First-principles data

cubic Na2O (Pn-3m, #224) by RPBE -> calculated band-gap energy 0.7 eV
monoclinic Re2SnTe8W (Pm, #6), external pressure of 6 GPa by PBE+D3(BJ) -> cell volume per atom 23 A^3/atom
orthorhombic BiNbO6Pb2 (Amm2, #38), (010)-plane biaxial strain: -3%, cell clamped out of plane by mBJ -> hole effective mass m_h* harmonically averaged over directions 0.728 mₑ
ReCoNiAl (P4mm), on the lattice of FeCoNiAl by PBEsol -> density of states within about 0.2 eV of the Fermi energy 1.038 states/eV per atom, mean Fermi velocity ⟨v_F⟩ 2.444 10⁵ m/s, spin polarization around the Fermi energy -3.44 %, highest spin magnetic moment among all atomic sites 0.312 μB
MoSSe (P-6m2), -1% biaxial strain in the (0001) plane by GFN1-xTB (tight binding) (remark: doubtful: it relaxed to a cell whose proportions differ from the given one's by over 8%) -> lowest zone-centre optic mode frequency (negative when imaginary) 19.55 1/cm
monoclinic AsGa4P3 (Cm, #8), uniaxial strain ε = -1.5% along [010] by PBE -> maximum first-shell bond length around phosphorus 2.404 Å, strain averaged over the two transverse directions 0.325 %
monoclinic GaInO3 (Cm, #8), uniaxial strain ε = +0.8% along [001] by PBEsol -> maximum first-shell bond length around oxygen 2.183 Å, strain averaged over the two transverse directions -0.373 %
cubic AgBa2Sb (Fm-3m, #225), under biaxial strain of +1.5% in the (001) plane by SevenNet-l3i5 (machine-learned potential) -> cell volume per atom 38 A^3/atom
Ni3TeO6 (R3) by PBE+U -> net magnetic moment μ 0.2 μB/atom
Bi2SeTe2, 2D slab by MS2 (remark: doubtful) -> electron affinity 4.9 eV
tetragonal Co3MoRh3Ti (P4mm, #99) by PBEsol -> lowest zone-centre optic mode frequency (negative when imaginary) 149.4 1/cm
monoclinic C4HfTa3 (C2/m, #12), under biaxial strain of +2% in the (100) plane by MS2 -> density of states within about 0.2 eV of the Fermi energy 0.303 states/eV per atom
ClCu, 2D slab by LDA -> electron affinity 4.2 eV
tetragonal CoMnNi6 (P4/mmm, #123), under biaxial strain of -1.6% in the (001) plane by MEAM (force field) -> ΔE vs. the undeformed cell 4.366 meV/atom, mean biaxial stress (tension positive) -4.011 GPa
trigonal HfN4TaZr2 (P3m1, #156), under biaxial strain of -1.5% in the (0001) plane by PBEsol -> density of states within about 0.4 eV of the Fermi energy 0.325 states/eV per atom
ScGa2AlO6 (R3) by MACE-MPA-0 (machine-learned potential) -> bulk modulus 185 GPa
orthorhombic HfMnV (Imma, #74) by r2SCAN (remark: doubtful: it includes the strain energy of another functional's geometry) -> ΔE_f -0.1 eV per atom
tetragonal SrC2 (I4/mmm), -1.5% uniaxial strain along [110] by PBEsol+D4 -> cell volume per atom 18 A^3/atom [experiment: unstrained SrC2 (I4/mmm): volume = 19.09 Å³/atom (diffraction)]
rhombohedral CN4Zr5 (R-3m, #166) by PET-MAD-S 1.6 (machine-learned potential) -> G_Hill 142.3 GPa, Young's modulus (Voigt–Reuss–Hill average) 349.3 GPa, elastic stiffness coefficient c11 395.8 GPa, elastic stiffness coefficient c12 111.5 GPa, elastic stiffness coefficient c13 136.4 GPa, elastic stiffness coefficient c33 362.8 GPa
monoclinic MoSi4W (P2, #3) by PBEsol -> calculated band-gap energy 0.0 eV
CdMg4O5 (I-4m2), +1.6% biaxial strain in the (001) plane by r2SCAN+rVV10 -> ΔE vs. the undeformed cell 1.412 meV/atom, mean biaxial stress (tension positive) 1.137 GPa
trigonal HfS2Se2Zr (P-3m1, #164) by PBEsol (remark: doubtful: it includes the strain energy of another functional's geometry) -> ΔE_f -1.5 eV per atom
orthorhombic HfO4Sn (Cmmm, #65), uniaxial strain ε = +2.4% along [100] by PBEsol -> calculated direct band gap 2.143 eV
O3-CrKS2, magnetic moments reversed on every other (0001) plane by PBE -> net magnetic moment μ 0.0 μB/atom
orthorhombic O9Pb2SrZr3 (Amm2, #38), using the CaPb2Zr3O9 cell parameters by revPBE -> calculated band-gap energy 3.4 eV
MoS4W, 2D slab, strained +2% along both in-plane axes by LDA -> electron affinity 4.5 eV
NbMoN2 (P-6m2) by TPSS -> density of states within about 0.2 eV of the Fermi energy 0.474 states/eV per atom, mean Fermi velocity ⟨v_F⟩ 3.909 10⁵ m/s
Cd2ZnI6 (P-3m1) by PBE+D3(BJ) -> mass density 5.670 g/cm^3, mean NN distance 2.950 Å, a 4.168 Å, c-axis lattice parameter 20.47 Å, mean distance between the iodine site and the 3 closest atoms 2.950 Å
SnReSe4 (P3m1), at 0.5 GPa by LDA -> density of states within about 0.2 eV of the Fermi energy 0.574 states/eV per atom, spin polarization around the Fermi energy 33.45 %, highest spin magnetic moment among all atomic sites 0.646 μB
InGaN2 (P3m1) by LDA -> hole effective mass m_h* harmonically averaged over directions 0.204 mₑ
cubic Si2Zr (Fm-3m, #225) by LDA -> density of states within about 0.2 eV of the Fermi energy 0.947 states/eV per atom, mean Fermi velocity ⟨v_F⟩ 4.612 10⁵ m/s
PdSb2 (C2/c), -1.2% biaxial strain in the (001) plane by PBE (remark: doubtful: the gap is so narrow that the bands may be crossed or inverted) -> calculated direct band gap 0.183 eV